Task: estimate the DFT-LDA result for Mn4Ni3Pd (space group No. 229).
Answer: a-axis lattice constant 5.716 angstrom, D_calc 8.929 g/cm³, average nearest-neighbor distance ⟨d_NN⟩ 2.475 angstrom, shortest center-to-vertex distance in the Mn coordination polyhedron 2.475 angstrom and largest Mn–ligand distance in the first coordination shell 2.475 angstrom

Q: What does GGA-PBEsol give for Pd2TeSe (space group No. 187) (at 2 GPa)?
A: The dilatation ΔV/V is -2.537 %.

Q: What does GGA-PBE give for InGaO3 (space group No. 148)?
A: The volume is 11.6 Å3/atom.
Experimentally, InGaO3 (P63/mmc) has a volume of 11.42 Å³/atom (diffraction).

Task: estimate the rev-vdW-DF2 result for SnReSe4 (space group No. 156) (at 1.5 GPa).
Answer: dilatation ΔV/V -3.808 %

Task: estimate the SevenNet-0+D3(BJ) (machine-learned potential) result for GaAlAs2 (space group No. 156) (biaxial ε_∥ = +2%, (0001) plane) (remark: without LO-TO splitting).
Answer: highest optical phonon frequency at Γ 297 cm-1

Task: estimate the r2SCAN meta-GGA result for MgZnCr3O8 (space group P63mc).
Answer: magnetic moment per atom 0.46 μB/atom

Task: estimate the GGA-PBE result for Y3InN4 (space group No. 12) (C2/m site ordering, fraction of unlike pairs = 46%).
Answer: computed bandgap energy 0.67 eV

Q: What does GGA-PBE give for ScAlN2 (space group No. 166) (+1% equibiaxial strain in (10-10), other strain components zero) (remark: doubtful: it includes the strain energy of another functional's geometry)?
A: The energy difference ΔE with respect to the unstrained lattice is -4.199 meV atom⁻¹.

Q: What does LDA (VWN) give for Cu2NiSn (space group No. 6) (+3% shear, axes [001] and [010])?
A: The electronic DOS in a window of about ±0.2 eV centered on the Fermi energy is 0.432 states/eV per atom.

Task: estimate the GGA-PBE result for GeSi5C5Sn (space group No. 156).
Answer: electronic DOS in a window of about ±0.4 eV centered on the Fermi energy 0.145 states/eV per atom

Q: What does GGA-PBE give for CsGeBrCl2 (space group P4/mmm) (on the lattice of CsSnBrCl2)?
A: The CBM effective mass is 0.22 m_e.

Task: estimate the GGA-PBEsol result for TiTaWCo9 (space group No. 156) (under uniaxial strain of +2.4% in the [0001] direction).
Answer: electronic DOS in a window of about ±0.4 eV centered on the Fermi energy 1.104 states/eV per atom, energy difference ΔE with respect to the unstrained lattice 9.069 meV atom⁻¹ and σ (uniaxial, tension positive) 10.80 GPa

Q: What does SevenNet-0 (machine-learned potential) give for aragonite-type LaBO3 (at 3 GPa) (remark: without LO-TO splitting)?
A: The highest optical phonon frequency at Γ is 1337 cm-1.

Q: What does MACE-MPA-0 (machine-learned potential) give for SrAl2NbO6 (space group No. 164)?
A: The enthalpy of formation is -2.76 eV per atom.

Q: What does GGA-PBEsol give for Hf4CoIr3Sb4 (space group No. 215)?
A: The incompressibility is 167 GPa.

Task: estimate the SCAN result for TaNbCN (space group No. 156) (at 2.5 GPa).
Answer: electronic DOS in a window of about ±0.2 eV centered on the Fermi energy 0.380 states/eV per atom and average Fermi velocity 4.668 10⁵ m/s

Q: What does rev-vdW-DF2 give for calomel (HgCl) (biaxial ε_∥ = +1%, (100) plane)?
A: The volume is 27.6 Å3/atom.
Experimentally, unstrained HgCl (I4/mmm) has a volume of 27.35 Å³/atom (diffraction).

Task: estimate the GGA-PBEsol result for W2MoSe9 (space group P-3m1).
Answer: electronic DOS in a window of about ±0.4 eV centered on the Fermi energy 0.749 states/eV per atom

Task: estimate the SevenNet-l3i5 (machine-learned potential) result for NiAg (space group No. 221) (remark: without LO-TO splitting).
Answer: highest optical phonon frequency at Γ 220 cm-1

Q: What does PBE+D4 give for LiPF6 (space group No. 148)?
A: The CBM effective mass is 0.87 m_e.

Task: estimate the GGA-PBE result for LaAu3SiAl (space group No. 10) (under uniaxial strain of -3% in the [100] direction).
Answer: electronic DOS in a window of about ±0.2 eV centered on the Fermi energy 0.380 states/eV per atom, energy difference ΔE with respect to the unstrained lattice 6.457 meV atom⁻¹ and σ (uniaxial, tension positive) -3.502 GPa

Q: What does PBE+U give for BaSr2Mn10O17 (space group No. 166)?
A: The magnetic moment per atom is 1.40 μB/atom.

Task: estimate the HSE06@PBE result for MgCdHgSe3 (space group No. 156).
Answer: computed direct band gap 1.091 eV

Task: estimate the r2SCAN meta-GGA result for SnS (space group No. 225) (in the SnSe lattice).
Answer: isotropic aggregate V_P 3.975 km/s, S-wave velocity of the polycrystalline material 2.410 km/s and θ_D^el 263.9 K
As measured, unstrained SnS (Pnma) has a longitudinal speed of sound of 3715 m/s (ultrasonic pulse echo) and a transverse speed of sound of 1701 m/s, or 1.701 km/s (ultrasonic pulse echo). As measured, unstrained SnS (orthorhombic layer, Pnma) has a Debye temperature of 300 K (calorimetric, three-dimensional Debye fit over narrow temperature range).

Q: What does GGA-PBE give for D022 TaAl3 (space group I4/mmm)?
A: The electronic DOS in a window of about ±0.2 eV centered on the Fermi energy is 0.164 states/eV per atom, the average Fermi velocity is 3.460 10⁵ m/s, the ħω_p (directional average) is 1.958 eV, the basal-plane Drude plasma energy ħω_p is 1.915 eV, the Drude plasma frequency for light polarized along c is 2.041 eV and the direction-averaged resistivity scaling figure of merit (ρ_0λ) is 50.28 10⁻¹⁶ Ω m².

Task: estimate the DFT-LDA result for cubic GeTe (space group Fm-3m).
Answer: isotropic aggregate V_P 4.333 km/s, S-wave velocity of the polycrystalline material 2.697 km/s and θ_D^el 302.7 K
In the lab, GeTe (R3m) shows a longitudinal speed of sound of 3437 m/s and a transverse speed of sound of 1.8 km/s (polycrystal, resonant ultrasound spectroscopy). In the lab, GeTe (rhombohedral, R3m) shows a Debye temperature of 215.3 K (ceramic, 300 K, from elastic constants, derived from ultrasonic sound velocities).

Task: estimate the GGA-PBEsol result for TaAs (space group Fm-3m).
Answer: D_calc 12.01 g/cm³, average nearest-neighbor distance ⟨d_NN⟩ 2.606 angstrom, a-axis lattice constant 5.211 angstrom and minimum distance from Ta to any other atom 2.606 angstrom

Q: What does PBE+D3 give for wurtzite ZnS (initial structure: wurtzite)?
A: The enthalpy of formation is -0.88 eV per atom.
As measured, ZnS (phase not stated) has a formation enthalpy of -48.5 kcal/mol (298 K).

Q: What does SevenNet-0 (machine-learned potential) give for HfTiC2 (space group R-3m)?
A: The enthalpy of formation is -0.92 eV per atom.

Task: estimate the optB86b-vdW result for Pd2Ni2GeSi3 (space group Pm) (+3% biaxial strain in the (001) plane).
Answer: electronic DOS in a window of about ±0.2 eV centered on the Fermi energy 0.263 states/eV per atom

Q: What does rev-vdW-DF2 give for WMo3SeTe7 (space group Pm) (+0.8% biaxial strain in the (001) plane)?
A: The electronic DOS in a window of about ±0.4 eV centered on the Fermi energy is 0.357 states/eV per atom and the half-trace of the in-plane stress tensor (compression negative) is 1.090 GPa.

Q: What does SevenNet-l3i5 (machine-learned potential) give for beta-brass (CuZn) (space group No. 221) (biaxial ε_∥ = -3.6%, (110) plane)?
A: The energy difference ΔE with respect to the unstrained lattice is 18.63 meV atom⁻¹ and the half-trace of the in-plane stress tensor (compression negative) is -7.149 GPa.